{"compound": "MnScCsBr₆", "space_group": "P312", "method": "PBEsol", "volume [Å³/atom]": 36}
{"compound": "BaGeAs₂O₈", "space_group": "C2/m", "method": "SevenNet-l3i5 (machine-learned potential)", "volume [Å³/atom]": 15}
{"compound": "ZnPd₃Sc₄", "space_group": "P4/mmm", "method": "r2SCAN", "volume [Å³/atom]": 18}
{"compound": "GeSi5C5Sn", "space_group": "Pmm2", "method": "r2SCAN+rVV10", "volume [Å³/atom]": 13}
{"compound": "MnCrV₄", "space_group": "P4/mmm", "system": "-1.2% biaxial strain in the (100) plane", "method": "LDA", "volume [Å³/atom]": 12}
{"compound": "Zr₂Hf₂O", "space_group": "P4/mmm", "method": "SevenNet-0 (machine-learned potential)", "volume [Å³/atom]": 18}
{"compound": "SnCu₂AgSe₄", "space_group": "I-42m", "method": "SevenNet-l3i5 (machine-learned potential)", "volume [Å³/atom]": 25}
{"compound": "RbCoCrF6", "space_group": "P312", "method": "PET-OMat-S (machine-learned potential)", "volume [Å³/atom]": 17}
{"compound": "Fe₅Ge", "space_group": "P-3m1", "method": "PBEsol", "volume [Å³/atom]": 11}
{"compound": "Lu₂C", "space_group": "P-3m1", "method": "r2SCAN", "volume [Å³/atom]": 21}
{"compound": "iridium monosilicide (IrSi)", "space_group": "P2₁/c", "system": "+1.2% biaxial strain in the (001) plane", "lab value": "unstrained IrSi (Pnma): volume = 13.99 Å³/atom (diffraction)", "method": "BEEF-vdW", "volume [Å³/atom]": 14}
{"compound": "VHf₂S₂Se₄", "space_group": "P-3m1", "system": "+1.6% uniaxial strain along [0001]", "method": "HSE06+D3(BJ)", "volume [Å³/atom]": 22}